Computed values

PBE predicts that ordered Sn₀.₅Ge₀.₂₅Si₀.₂₅ (Pmm2, no. 25) (+0.5% uniaxial strain along [001]) has an E(ε) − E(0) of 0.133 meV atom⁻¹ and a uniaxial stress σ (positive in tension) of 0.305 GPa.

PBE+D3(BJ) predicts that 1T-SnSe₂ (-3% uniaxial strain along [1-100]) (remark: without LO-TO splitting) has a highest phonon wavenumber at q = 0 (without LO–TO splitting) of 247 cm^-1.

WC predicts that KNi₂Se₂ (potassium nickel selenide) (I4/mmm, no. 139) has a theoretical band gap of 0.00 eV. Measurements on it find a band gap of 0 eV (a metal, no gap).

PBEsol gives BaPb3 (R-3m) a density of electronic states g(E) within roughly 0.4 eV on either side of the Fermi level of 0.473 states/eV per atom.